Simulation summary

Sc2SnSe [R-3m] | PBEsol | formation energy from the elements: -1.1 eV per atom
NaLuO2 [P63/mmc], +2% [1-100] uniaxial strain | B1WC | calculated minimum direct band gap: 4.901 eV
WMoS3Se [P3m1] | PET-MAD-S 1.6+D3(BJ) (machine-learned potential) | volume: 19 Å^3/atom
fluorite-type CoSi2 [Fm-3m], under biaxial strain of +2% in the (001) plane | AM05 | volume: 13 Å^3/atom [expt.: unstrained CoSi2 (Fm-3m): volume = 12.87 Å³/atom (diffraction)]
Rb3TeH [Pm-3m] | SG4 | formation energy from the elements: -0.6 eV per atom
GaAlNP [R3m], at 6 GPa | WC | volume: 15 Å^3/atom
YCoSn2 [Cmcm] | PBEsol | formation energy from the elements: -0.5 eV per atom
Zr3S3SeTe2 [P31m] | rVV10 | second-order elastic constant C44: 9.68 GPa | Hill-averaged Poisson ratio: 0.246
YTiBr6 [R3] | r2SCAN | magnetic moment: 0.1 μB per atom
AuPt [Pmmn] | PBEsol | near-Fermi-level density of states (DOS, window half-width ≈ 0.2 eV): 1.009 states/eV per atom | mean Fermi velocity ⟨vF⟩: 3.502 10⁵ m/s
CsYLuF7 [Amm2] | r2SCAN (remark: without LO-TO splitting) | top zone-centre optical mode: 497 1/cm
Ba2OsInO6 [Fm-3m] | PBEsol (remark: not the ground state) | formation energy from the elements: -2.0 eV per atom